First-principles data

Crystal & Space group & Case & Functional & Remark & Highest phonon wavenumber at q = 0 (without LO–TO splitting) [cm⁻¹] & observed \\
\hline
elpasolite Cs$_2$KAlF$_6$ & Fm-3m & - & PBEsol & without LO-TO splitting & 548 & - \\
KAgZnS$_2$ & P2/c & - & r²SCAN & without LO-TO splitting & 322 & - \\
YGaAlN3 & P63mc & - & r²SCAN & without LO-TO splitting & 777 & - \\
CaNiZn$_4$ & P-6m2 & - & PBEsol & without LO-TO splitting & 254 & - \\
Y$_6$Zn$_4$InGa & C2/m & - & PET-OMAD-S (machine-learned potential) & without LO-TO splitting & 177 & - \\
Mo$_2$RhCo & Pmmm & +1.2% [001] uniaxial strain & r²SCAN & without LO-TO splitting & 230 & - \\
ZrRu4Zn2Ge & P4/mmm & - & PET-OMat-S (machine-learned potential) & without LO-TO splitting & 251 & - \\
rutile VO2 & P42/mnm & +1.5% biaxial strain in the (110) plane, other dimensions held & SevenNet-0 (machine-learned potential) & without LO-TO splitting & 557 & unstrained VO2 (low-temperature phase, P21/c): highest zone-centre phonon = 710 cm⁻¹ (infrared-active, E perpendicular to a_m, infrared spectroscopy) \\
LiZnAs & P6$_3$/mmc & - & PET-OMAD-S (machine-learned potential) & without LO-TO splitting & 309 & - \\
Ta$_2$Al & P6$_3$/mmc & - & PBEsol & without LO-TO splitting & 358 & - \\
wurtzite ZnO & P63mc & -1% biaxial strain in the (10-10) plane & Tersoff (force field) & without LO-TO splitting & 697 & unstrained ZnO (P63mc): highest zone-centre phonon = 551.7 cm⁻¹ (single crystal, 10 K, inelastic neutron scattering) \\
Mg$_2$SnSiAs$_4$ & I-4 & - & CAM-B3LYP & without LO-TO splitting & 393 & - \\
beta-ZrNBr & - & - & LDA & without LO-TO splitting & 616 & - \\
NbRh$_3$ & Pm-3m & -3% (111) biaxial strain, out-of-plane dimension fixed & HISS & without LO-TO splitting & 300 & - \\
SrLaO4 & Cm & +1.5% biaxial strain in the (100) plane & r²SCAN & without LO-TO splitting & 1023 & - \\
CsLi$_2$BiBr$_6$ & R-3 & -0.5% (10-10) biaxial strain & PBEsol & without LO-TO splitting & 257 & - \\